Computed values

strontium scandate [C2/m, #12] was studied in r2SCAN+D3(BJ) (remark: without LO-TO splitting), where its highest optical phonon frequency at Γ equals 717 cm-1.
VMoC [P21/m, #11] was studied in PET-OMat-S (machine-learned potential) (remark: without LO-TO splitting), where its highest optical phonon frequency at Γ equals 695 cm-1.
Ge7C [Amm2, #38] was studied in hybrid DFT (HSE06) (remark: without LO-TO splitting), where its highest optical phonon frequency at Γ equals 553 cm-1.
Measurements on unstrained MgWO4 (wolframite, P2/c) find a highest zone-centre phonon of 916.8 cm⁻¹ (298 K, highest Raman-active mode, Ag; infrared modes not listed, Raman spectroscopy). wolframite-type magnesium wolframate (-2% biaxial strain parallel to (001)) was studied in DFT (PBEsol) (remark: without LO-TO splitting), where its highest optical phonon frequency at Γ equals 921 cm-1.
half-Heusler AlLiSi was studied in DFT (PBEsol) (remark: without LO-TO splitting), where its highest optical phonon frequency at Γ equals 371 cm-1.
Within HSE03, Ga2Rh3Nb [P4/mmm, #123] (remark: without LO-TO splitting) is found to have a highest optical phonon frequency at Γ of 249 cm-1.
Within DFT (PBEsol), Sb3AlNAs3 [Cm] (on the lattice of In3AlNAs3) (remark: without LO-TO splitting) is found to have a highest optical phonon frequency at Γ of 662 cm-1.
ordered CdS0.6Se0.4 [I-4m2, #119] (uniaxial strain ∥ [001]: -2%) was studied in Stillinger-Weber (force field) (remark: without LO-TO splitting), where its highest optical phonon frequency at Γ equals 384 cm-1.
When unstrained GeO2 (rutile-type, P42/mnm) is measured, the highest zone-centre phonon is 873 cm⁻¹ (300 K, micro-Raman spectroscopy). Within DFT (r2SCAN), rutile germanium(IV) oxide (shear strain of +3.6% between the [001] and [100] directions) (remark: without LO-TO splitting) is found to have a highest optical phonon frequency at Γ of 856 cm-1.
Within DFT (r2SCAN), ZrLu2Mg2 [I4/mmm, #139] (remark: without LO-TO splitting) is found to have a highest optical phonon frequency at Γ of 241 cm-1.
SnNiLa [P4/nmm, #129] was studied in DFT (PBEsol) (remark: without LO-TO splitting), where its highest optical phonon frequency at Γ equals 202 cm-1.
Within hybrid DFT (HSE06), CoRu3Nb2 [R-3m, #166] (constrained to the Nb2Fe3Co lattice) (remark: doubtful: a control may not isolate what it is meant to, or may not be quite as described; without LO-TO splitting) is found to have a highest optical phonon frequency at Γ of 307 cm-1.
Cd4BeS5 [I-4, #82] was studied in DFT (r2SCAN) (remark: without LO-TO splitting), where its highest optical phonon frequency at Γ equals 479 cm-1.
Tl2SnZn2Te4 [C2/m] was studied in DFT (PBEsol) (remark: without LO-TO splitting), where its highest optical phonon frequency at Γ equals 177 cm-1.
CdHgZn2Se4 [Cm] (+2% uniaxial strain along [100]) was studied in DFT (r2SCAN) (remark: without LO-TO splitting), where its highest optical phonon frequency at Γ equals 207 cm-1.
Within r2SCAN+rVV10, MoTaSe2Te2 [P3m1, #156] (biaxially strained by +1.6% in the (0001) plane, cell otherwise fixed) (remark: without LO-TO splitting) is found to have a highest optical phonon frequency at Γ of 307 cm-1.
Within hybrid DFT (HSE06), ordered CsK0.5Rb0.5AuP [Pm, #6] (under 4 GPa pressure) (remark: without LO-TO splitting) is found to have a highest optical phonon frequency at Γ of 336 cm-1.
YBr2Cl [P1, #1] was studied in rVV10 (remark: without LO-TO splitting), where its highest optical phonon frequency at Γ equals 256 cm-1.
Within DFT (r2SCAN), γ-CuTi (-3% biaxial strain parallel to (110)) (remark: without LO-TO splitting) is found to have a highest optical phonon frequency at Γ of 332 cm-1.
marcasite-type ruthenium diantimonide was studied in DFT (PBEsol) (remark: without LO-TO splitting), where its highest optical phonon frequency at Γ equals 249 cm-1.
Within DFT (PBEsol), InSrBa2N [P4/mmm, #123] (remark: without LO-TO splitting) is found to have a highest optical phonon frequency at Γ of 163 cm-1.
Within DFT (r2SCAN), C49-titanium disilicide (remark: without LO-TO splitting) is found to have a highest optical phonon frequency at Γ of 475 cm-1.
Within hybrid DFT (HSE06), VTa5 [Cmmm, #65] (+0.75% biaxial strain parallel to (010)) (remark: without LO-TO splitting) is found to have a highest optical phonon frequency at Γ of 231 cm-1.
Within DFT (PBEsol), TiNb3TaN5 [P3m1, #156] (remark: without LO-TO splitting) is found to have a highest optical phonon frequency at Γ of 634 cm-1.
Within MACE-MPA-0 (machine-learned potential), Ni3RuSi8 [Pm-3m, #221] (remark: without LO-TO splitting) is found to have a highest optical phonon frequency at Γ of 385 cm-1.
Within hybrid DFT (HSE06), HfCu2 [P6/mmm] (+1.5% biaxial strain in the (0001) plane) (remark: without LO-TO splitting) is found to have a highest optical phonon frequency at Γ of 209 cm-1.
TaSi [Pnma, #62] (uniaxial strain ∥ [001]: +1%) was studied in SevenNet-0 (machine-learned potential) (remark: without LO-TO splitting), where its highest optical phonon frequency at Γ equals 378 cm-1.
Within DFT (PBEsol), Co7Ag [P4/mmm, #123] (remark: without LO-TO splitting) is found to have a highest optical phonon frequency at Γ of 260 cm-1.
NiIn2 [I4/mcm] (on the lattice of IrIn2) was studied in hybrid DFT (HSE06) (remark: without LO-TO splitting), where its highest optical phonon frequency at Γ equals 176 cm-1.
GaCuZr [F-43m, #216] was studied in DFT (PBEsol) (remark: without LO-TO splitting), where its highest optical phonon frequency at Γ equals 241 cm-1.
WHfO4 [I41md, #109] was studied in DFT (r2SCAN) (remark: without LO-TO splitting), where its highest optical phonon frequency at Γ equals 736 cm-1.
Within DFT (LDA), BiMgRb [P4/nmm, #129] (biaxially strained by -2.25% in the (110) plane, cell otherwise fixed) (remark: without LO-TO splitting) is found to have a highest optical phonon frequency at Γ of 255 cm-1.